| Crystal | Space group | Theory | Result | experiment |
|---|---|---|---|---|
| orthorhombic SrMgSi2 | Pnma | r2SCAN | real part of the dielectric constant at a wavelength of 633 nm 10; imaginary part of the relative permittivity at 633 nm 13 | - |
| tetragonal MgIn8Sn2 | P4/mmm | r2SCAN | plasma frequency 6.12 eV; Fermi velocity vF (rms) 9.50 ×10⁵ m/s; product of resistivity and mean free path 13.4 ×10⁻¹⁶ Ω m²; minimum plasma frequency 5.82 eV; ħω_p (max) 6.27 eV; ρ × λ (best axis) 12.8 ×10⁻¹⁶ Ω m² | - |
| tetragonal TiPdAl5 | P4/mmm | r2SCAN | Ti 3d projected DOS at the Fermi level (states/eV per Ti atom) 1.33; Pd 4d projected DOS at the Fermi level (states/eV per Pd atom) 0.12; Al 3p projected DOS at the Fermi level (states/eV per Al atom) 0.21 | - |
| monoclinic AgMg5S6 | C2/m | r2SCAN | elastic shear modulus 42.7 GPa; Young's modulus of elasticity 108 GPa; ν 0.27; volumetric mass density 3.26 g cm⁻³; modulus of hydrostatic compression 76.7 GPa; elastic anisotropy index Aᵁ 0.10 | - |
| Ba2Bi3 | Immm | r2SCAN+rVV10 | average interband dielectric loss factor ε″ over the 800–2500 nm band 9.5 | - |
| Gd5Mo2O12 | P1 | HSE06 | theoretical Eg (direct) 1.70 eV | - |
| hexagonal ScPO4 | P6422 | r2SCAN | atomic volume 17.8 Å³ per atom | ScPO4 (I41/amd): volume 10.43 Å³/atom (diffraction) |
| orthorhombic YMg3Au2 | Pmc21 | r2SCAN | Y 4d projected DOS at the Fermi level (states/eV per Y atom) 1.01; Au 5d projected DOS at the Fermi level (states/eV per Au atom) 0.052 | - |